First-principles data

## intermetallic TiWNb5Ru7 (Amm2, no. 38)
GGA-PBE results
heat of formation: -0.21 eV/atom

## intermetallic La6AgIn (P-6m2, no. 187)
MACE-MPA-0 (machine-learned potential) results
heat of formation: -0.16 eV/atom

## B2NAs (P3m1, no. 156)
SevenNet-l3i5 (machine-learned potential) results
remark: doubtful: it relaxed to a cell whose proportions differ from the given one's by over 8%
heat of formation: 0.05 eV/atom

## Ba2CaTi3O9 (barium calcium titanium oxide) (P-3m1, no. 164)
GGA-PBEsol results
heat of formation: -3.20 eV/atom

## AgLiCaS2 (silver lithium calcium sulfide) (I-4m2, no. 119)
PET-OMat-S (machine-learned potential) results
heat of formation: -0.74 eV/atom

## BaSrHgSb2 (barium strontium mercury antimonide) (P3m1, no. 156)
PET-OMAD-S (machine-learned potential) results
heat of formation: -0.79 eV/atom

## HfSi6C4Ge3 (R3m, no. 160)
LDA results
heat of formation: 0.08 eV/atom

## LuGaO3 (lutetium gallium oxide) (Cm, no. 8)
SevenNet-0 (machine-learned potential) results
heat of formation: -2.64 eV/atom

## Pb5S2Se3 (C2/m)
r²SCAN results
heat of formation: -0.68 eV/atom

## Co2IrAg (Pmm2)
r²SCAN results
remark: doubtful: it includes the strain energy of another functional's geometry
heat of formation: 0.33 eV/atom

## FeGe2 (iron digermanide) (Fmmm, no. 69)
GGA-PBE results
heat of formation: -0.07 eV/atom

## Ge11Sn3 (Cm, no. 8)
PET-OMAD-S (machine-learned potential) results
heat of formation: 0.03 eV/atom

## PbSi6C (P1, no. 1)
GGA-PBEsol results
heat of formation: 0.27 eV/atom

## HfSeTe (P3m1, no. 156)
PBE+D3(BJ) results
heat of formation: -1.07 eV/atom

## ScFeRh (Imma)
PET-OMat-S (machine-learned potential) results
heat of formation: -0.52 eV/atom

## SrCo3Mn4O12 (strontium cobalt manganese oxide) (Im-3, no. 204)
PBE+U results
heat of formation: -1.83 eV/atom

## geikielite (MgTiO3) (R-3)
SevenNet-l3i5 (machine-learned potential) results
heat of formation: -2.96 eV/atom
observed: formation enthalpy = -3.2581 eV/atom (298 K)

## ZrTi2Nb2N5 (zirconium titanium niobium nitride) (R3m, no. 160)
LAK results
remark: doubtful: it includes the strain energy of another functional's geometry
heat of formation: -1.41 eV/atom

## Ag2CdGeO4 (P-3m1, no. 164)
r²SCAN results
remark: doubtful: it includes the strain energy of another functional's geometry
heat of formation: -0.75 eV/atom

## SrCuOF (P4/nmm, no. 129)
GGA-PBE results
heat of formation: -1.99 eV/atom

## Ga4Se3S (P3m1, no. 156)
PBE+D3(BJ) results
heat of formation: -0.59 eV/atom

## Pb3S2Te (I4/mmm, no. 139)
LDA+SOC results
remark: doubtful: it includes the strain energy of another functional's geometry
heat of formation: -0.38 eV/atom

## wurtzite InP (P63mc)
LDA results
heat of formation: -0.21 eV/atom
observed: InP (F-43m): formation enthalpy = -75 kJ/mol (298 K, thermochemical tables)

## GaAlPBi (Ima2)
LDA results
remark: doubtful: it includes the strain energy of another functional's geometry
heat of formation: -0.08 eV/atom